Calculated properties

Formula & Symmetry & System & experimental value & Functional & Remark & Result \\
\hline
BaSrNb2O6 & P4/mmm & -1.5% biaxial strain in the (001) plane & - & MACE-MPA-0 (machine-learned potential) & - & E(ε) − E(0) 7.163 meV per atom; mean biaxial stress (tension positive) -5.730 GPa \\
H4MnO2BrCl & Cm & +1% uniaxial strain along [010] & - & PBE & - & calculated E$_g$ 2.0 eV \\
ordered Si$_{0.5}$Ge$_{0.5}$ & Imm2 & -2.25% (100) biaxial strain, out-of-plane dimension fixed & Si0.5Ge0.5 (diamond-type random alloy, Fd-3m): highest zone-centre phonon = 490 cm⁻¹ (film, 300 K, Raman scattering) & PBEsol & without LO-TO splitting & maximum zone-center phonon frequency (no LO-TO splitting) 512 cm^-1 \\
Zr2GeSiO8 & I-4 & - & - & PBEsol & - & volume per atom 10 Å3/atom \\